HgPb4Se5 (I4/mmm, tetragonal); PBEsol; E_form: -0.43 eV per atom
TlGaSSe, sheet; HSEsol; calculated lowest direct band-gap energy E_dir: 1.099 eV
BiSbSe2Te, sheet, +0.75% biaxial strain in its plane; PBEsol (remark: without LO-TO splitting); highest-frequency Γ mode without LO–TO splitting: 185 cm-1
AgCu5Sn2 (Pmm2), +1.6% biaxial strain in the (001) plane, other dimensions held; PBEsol (remark: doubtful: the k-mesh, or the interpolation on it, may be too coarse); strain energy per atom: 5.582 meV atom⁻¹
Pd2Pt2GeSi3 (Pm, monoclinic), -3.6% [100] uniaxial strain; CHGNet 0.3.0 (machine-learned potential); volume per atom: 15.7 A^3/atom
SnGe2Si3N8 (C2, monoclinic); PBEsol (remark: doubtful); direction-averaged hole mass m_h (harmonic mean): 1.335 m₀
TiMoC (P3m1); PBEsol; DOS near E_F (about ±0.2 eV): 0.639 states/eV per atom; mean Fermi speed: 2.066 10⁵ m/s
NbTa3C4 (Cmmm, orthorhombic), -3% [001] uniaxial strain; PBE; largest Nb–ligand distance in the first coordination shell: 2.256 Å; average lateral strain: 0.728 %
Nb2MoHf3N6 (P-3m1, trigonal); WC; DOS near E_F (about ±0.4 eV): 0.385 states/eV per atom
SiGeO4 (Cmmm, orthorhombic), -1.5% [001] uniaxial strain; MS2; calculated lowest direct band-gap energy E_dir: 3.267 eV
Na6CSe (P-6m2, hexagonal); PBE; DOS near E_F (about ±0.2 eV): 0.219 states/eV per atom
Al2Ga3InSb6 (Cm, monoclinic); PBEsol; shortest Sb–neighbor distance in the first coordination shell: 2.623 Å; largest Sb–ligand distance in the first coordination shell: 2.790 Å
LaSb5O12 (R-3m, rhombohedral), (0001) in-plane biaxial strain of +1.2%; PBEsol (remark: doubtful); electron effective mass: 1.40 m₀
SnFe3 (Fm-3m, cubic); MACE-MPA-0 (machine-learned potential); volume per atom: 13.7 A^3/atom; vs observed: SnFe3 (P63/mmc): volume = 13.98 Å³/atom (diffraction)
orthorhombic Mn2Ca3O7 (Cmc21, orthorhombic), -1.5% [001] uniaxial strain; r2SCAN; total magnetic moment per atom: 0.50 μ_B/atom
Ni7Co2Fe2Mn (Amm2, orthorhombic), (001) in-plane biaxial strain of -2.4%; PBEsol; largest Fe–ligand distance in the first coordination shell: 2.507 Å; out-of-plane strain ε_⊥ for the (001) orientation: 1.564 %
AlGaInP3 (P3m1, trigonal); PET-MAD-S 1.6 (machine-learned potential); G_Hill: 40.88 GPa; VRH Young's modulus: 103.7 GPa; C11: 131.9 GPa; C12: 52.12 GPa; C13: 34.57 GPa; C33: 165.1 GPa
WPCl (P-6m2); rSCAN; DOS near E_F (about ±0.2 eV): 0.625 states/eV per atom
ReSTe (R3m); rev-vdW-DF2; DOS near E_F (about ±0.2 eV): 0.789 states/eV per atom; mean Fermi speed: 3.021 10⁵ m/s
Al2In2S5O (C2, monoclinic), -2% [100] uniaxial strain; PBEsol; largest Al–ligand distance in the first coordination shell: 2.051 Å; average lateral strain: 0.663 %
MgZn4O5 (R-3m), -0.5% biaxial strain in the (0001) plane; MACE-MPA-0 (machine-learned potential); strain energy per atom: 0.521 meV atom⁻¹; average in-plane stress (tensile positive): -1.672 GPa
hemimorphite (H2Zn2SiO5); PBEsol; direction-averaged hole mass m_h (harmonic mean): 2.572 m₀
VTiO4 (Pmn21, orthorhombic); PBEsol; volume per atom: 10.0 A^3/atom
Al2GeSiO7 (Cm, monoclinic), (001) in-plane biaxial strain of -0.5%; SevenNet-0 (machine-learned potential); volume per atom: 10.7 A^3/atom
GeSi3O8 (P3, trigonal); rigid-ion Morse (force field); volume per atom: 17.6 A^3/atom
Fe2SeS (Pmc21, orthorhombic); LDA (remark: without LO-TO splitting); highest-frequency Γ mode without LO–TO splitting: 490 cm-1
AlIn3O6 (R3, rhombohedral), (0001) in-plane biaxial strain of +2.4%; WC; calculated band gap: 1.15 eV
VTiHfN3 (P-3m1, trigonal); r2SCAN; E_form: -1.67 eV per atom
SrCa3 (Pm-3m, cubic); r2SCAN; G_Hill: 7.41 GPa; VRH Young's modulus: 19.22 GPa; C11: 19.69 GPa; C12: 13.80 GPa; C44: 13.50 GPa; Poisson's ratio from the Hill-averaged bulk and shear moduli: 0.297
AlGaInN3 (Imm2, orthorhombic); MACE-MPA-0 (machine-learned potential) (remark: without LO-TO splitting); highest-frequency Γ mode without LO–TO splitting: 579 cm-1
Al2BiLaO6 (P42/mcm, tetragonal), -3% (001) biaxial strain, out-of-plane dimension fixed; r2SCAN+D3(BJ); electron effective mass: 0.44 m₀
wurtzite indium(III) nitride (P63mc, hexagonal), (0001) in-plane biaxial strain of -1.5%; GFN1-xTB (tight binding); volume per atom: 17.1 A^3/atom; vs observed: unstrained InN (P63mc): volume = 15.39 Å³/atom (diffraction)